Computed values

Crystal, Space group, Functional, Result, observed
RbCa2Mo2O8(OH)·H2O, "Cc, no. 9", HSE06, calculated minimum vertical gap between the valence and conduction bands 5.98 eV; calculated E_gap with SO coupling 5.98 eV; crystal density 3.20 g/cm^3; E_hull (compound itself excluded from the hull) -1 meV atom⁻¹, -
K2SbH, "P3_1, no. 144", HSE06, calculated minimum vertical gap between the valence and conduction bands 2.00 eV; calculated E_gap with SO coupling 1.84 eV, -
CaCdO2, Pnma, HSE06, calculated minimum vertical gap between the valence and conduction bands 2.15 eV; calculated E_gap with SO coupling 2.06 eV; crystal density 5.58 g/cm^3; E_hull (compound itself excluded from the hull) 98 meV atom⁻¹, "Cd0.5Ca0.5O (alloy, Fm-3m): optical gap 2.83 eV"
Zn3Te2Se, "Cc, no. 9", HSE06, calculated minimum vertical gap between the valence and conduction bands 2.23 eV, -
sodium magnesium phosphide NaMgP, "P4/nmm, no. 129", HSE06, calculated minimum vertical gap between the valence and conduction bands 2.42 eV, -
RbBa2PCl2, P-3m1, HSE06, calculated minimum vertical gap between the valence and conduction bands 2.11 eV; calculated E_gap with SO coupling 2.10 eV, -
In2AlAs3, I-4m2, HSE06, calculated minimum vertical gap between the valence and conduction bands 1.13 eV, -
trirutile Ta2VO6, -, HSE06, calculated minimum vertical gap between the valence and conduction bands 1.63 eV; crystal density 8.11 g/cm^3; E_hull (compound itself excluded from the hull) -47 meV atom⁻¹, -